Calculated properties

Within PET-MAD-S 1.6 (machine-learned potential), trigonal bismuth selenide (Bi$_2$Se) (space group P$\bar{3}$m1) ((10$\bar{1}$0) in-plane biaxial strain of +2%) is found to have an average volume per atom of 32 Å³/atom.
W2PtAl5 (space group P4/mmm) was studied in AM05, where its average volume per atom equals 15 Å³/atom.
orthorhombic Ba$_2$Si$_3$Ge (space group C222) was studied in SevenNet-0 (machine-learned potential), where its average volume per atom equals 27 Å³/atom.
Within PET-OMAD-S (machine-learned potential), trigonal SnGeSi (space group P3m1) (uniaxially strained by -3% along [11$\bar{2}$0]) is found to have an average volume per atom of 25 Å³/atom.
rhombohedral Pt-Cu compound PtCu$_6$ (space group R$\bar{3}$m) was studied in DFT (PBEsol), where its average volume per atom equals 12 Å³/atom.
BaSrHfTiO6 (space group P4/nmm) (-1.5% biaxial strain in the (001) plane) was studied in CHGNet 0.3.0 (machine-learned potential), where its average volume per atom equals 13 Å³/atom.
Within r2SCAN meta-GGA, rhombohedral Li-Al compound Li$_3$Al$_2$ (space group R$\bar{3}$m) ((11$\bar{2}$0) in-plane biaxial strain of +2.4%) is found to have an average volume per atom of 17 Å³/atom.
Within DFT (PBEsol), cubic Mn-Zn compound MnZn$_3$ (space group Pm$\bar{3}$m) (remark: not the ground state) is found to have an average volume per atom of 13 Å³/atom. Experimentally, it has a volume of 14.38 Å³/atom (diffraction).
Within DFT (PBEsol), rhombohedral lead tin selenide (PbSnSe$_2$) (space group R$\bar{3}$m) (at a pressure of 2 GPa) is found to have an average volume per atom of 26 Å³/atom.
orthorhombic Mg-Hf-Y compound MgHfY$_2$ (space group Pmm2) (at a pressure of 8 GPa) was studied in MACE-MPA-0 (machine-learned potential), where its average volume per atom equals 24 Å³/atom.
Within revPBE, rhombohedral Zn-Pb compound Zn$_5$Pb (space group R32) is found to have an average volume per atom of 20 Å³/atom.
monoclinic GeSi$_3$O$_8$ (space group C2) ((001) in-plane biaxial strain of +1.6%) was studied in PET-OMat-S (machine-learned potential), where its average volume per atom equals 16 Å³/atom.
hexagonal MoWS$_2$Se$_2$ (space group P$\bar{6}$m2) (uniaxially strained by +2% along [1$\bar{1}$00]) was studied in DFT-LDA, where its average volume per atom equals 19 Å³/atom.
Within DFT (PBE), rhombohedral tantalum niobium tungsten carbide (Ta$_2$NbWC$_3$) (space group R3m) (at a pressure of 10 GPa) is found to have an average volume per atom of 12 Å³/atom.
Within DFT (PBE), rhombohedral gold lithium chloride (AuLi$_5$Cl$_6$) (space group R3) (uniaxially strained by +1.2% along [0001]) is found to have an average volume per atom of 22 Å³/atom.
Within DFT (PBE), tetragonal Be-Ru-Pt compound Be$_2$RuPt (space group P4/mmm) (at a pressure of 2 GPa) is found to have an average volume per atom of 11 Å³/atom.